Formula; Symmetry; System; observed; Functional; Remark; Calculated energy gap [eV]
CuPtAsS2; Cmc21; -; -; r²SCANh; -; 0.38
Mg3Te2Se; Cc; -; -; r²SCANh; -; 3.45
Pr2GaSe; Cmcm; -; -; DFT-HSE06; 4f levels left out; 0.00
Mo-Rh compound MoRh2; Cmcm, orthorhombic; -; MoRh2 (ε, hexagonal, P63/mmc): band gap = 0 eV (a metal, no gap); DFT-r2SCAN; -; 0.00
ordered CdTe0.875S0.125; F-43m, cubic; -; -; DFT-r2SCAN; -; 0.89
AlCdSbTe; R3m, rhombohedral; -; -; DFT-HSE06; -; 1.70
NaRb2SbSe4; I-42m, tetragonal; -; -; DD-RSH-CAM with spin-orbit coupling; -; 3.28
SiBr2Cl; C2/m; -; -; G0W0 with spin-orbit coupling; -; 7.23
chalcopyrite magnesium silicon arsenide; -; -; band gap = 1.83 eV; DFT-HSE06; -; 1.76
Cd8Mg7CaTe8Se8; P1, triclinic; -; -; HSEsol; -; 1.90
Ti3GeO8; P2/m, monoclinic; -; -; G0W0 with spin-orbit coupling; -; 3.37
monoclinic Li2ZrO3; C2/c; -; smallest direct gap = 5.5 eV (powder, UV-vis diffuse reflectance); DD-RSH-CAM with spin-orbit coupling; -; 7.04
rock salt strontium polonide; -; -; -; DFT-HSE06; -; 2.26
calcium tin selenide (Ca3SnSe4); P4/mmm, tetragonal; start: r²SCAN; -; GW (G0W0 from r²SCAN); -; 0.98
CsSH; I4/m; -; -; DFT-HSE06; -; 4.56
SrCu2Ga3; P6/mmm; -; -; DFT-r2SCAN; -; 0.00
terbium molybdenum boride (TbMoB4); Pbam, orthorhombic; -; -; DFT-HSE06; 4f levels left out; 0.46
Ca3In2Cl8; C2/m; -; -; DFT-HSE06; -; 4.73
Al72AsO72N23; P3m1, trigonal; -; -; DFT-HSE06; -; 3.98
ordered Cd0.8Zn0.2Se; R3m, rhombohedral; -; -; DFT-HSE06; -; 1.54
ordered ZnGeAs0.5P1.5; C2, monoclinic; -; -; r²SCANh; -; 1.84
SbSiTe3; R-3; -; band gap = 0.6 eV (powder, optical absorption edge); DFT-HSE06; -; 1.05
TaMgLaSrO6; P21, monoclinic; -; -; DFT-HSE06; -; 5.87
strontium gallium oxide (Sr3Ga2O6); P21, monoclinic; -; -; HSE06+D3; -; 4.38